Computed values

Mn$_3$ZnSeTe$_3$ in P3m1 by HSE06 -> highest spin magnetic moment among all atomic sites 4.558 Bohr magnetons
BiSb$_7$O$_{12}$ in P1 by r2SCAN+D3(BJ) (remark: doubtful: it relaxed to a cell whose proportions differ from the given one's by over 8%) -> formation energy -1.43 eV/atom
Nb$_2$WReTe$_8$ in Pmm2 by LDA (remark: doubtful: it includes the strain energy of another functional's geometry) -> formation energy -0.20 eV/atom
Nb4W2Mo3 in P-3m1, +1% biaxial strain in the (0001) plane, other dimensions held by PET-OMat-S (machine-learned potential) -> strain energy per atom 4.977 meV atom⁻¹, mean in-plane stress (negative in compression) 4.615 GPa
TiPt3Al5 in Imm2, +2% uniaxial strain along [100] by LAK -> D(E) averaged from about 0.2 eV below to about 0.2 eV above E$_F$ 0.523 states/eV per atom
MgTe$_2$O$_5$ in C2/c by SevenNet-l3i5+D3(BJ) (machine-learned potential) -> frequency of the lowest Γ-point optical mode (negative values denote imaginary frequencies) 54.17 cm⁻¹
Hf3Ta3Si4 in Amm2, on the lattice of Ti3Ta3Si4 by optB88-vdW -> D(E) averaged from about 0.2 eV below to about 0.2 eV above E$_F$ 0.295 states/eV per atom
indium antimonide (InSb) in Cmcm, P = 4 GPa by PET-OMAD-S (machine-learned potential) -> cell volume per atom 25.1 A^3/atom; vs experiment: InSb (F-43m) at ambient pressure: volume 34.12 Å³/atom (diffraction)